DFT results

1. CoSc2Tc (Fm-3m, No. 225): r2SCAN+rVV10 volume per atom 16.2 Å³/atom
2. GeMgN2 (Pca21, No. 29): r²SCAN volume per atom 11.7 Å³/atom
3. Li3AgTa2Nb2O12 (Pn-3): HSE volume per atom 10.8 Å³/atom
4. Na3Ni2SbO6 (C2/m): r2SCAN+U volume per atom 10.8 Å³/atom
5. Ge3Na7Se7 (P-1, No. 2): r2SCAN+rVV10 volume per atom 24.8 Å³/atom
6. Cs2I6Sn (Fm-3m, No. 225): r2SCAN+rVV10 volume per atom 43.5 Å³/atom; vs observed: volume = 43.67 Å³/atom (293 K, diffraction)
7. Rb3KBa4Ti4Nb4O24 (P3m1): r²SCAN volume per atom 13.6 Å³/atom
8. La2SeSn (P4/mmm, No. 123): r2SCAN+rVV10 volume per atom 32.0 Å³/atom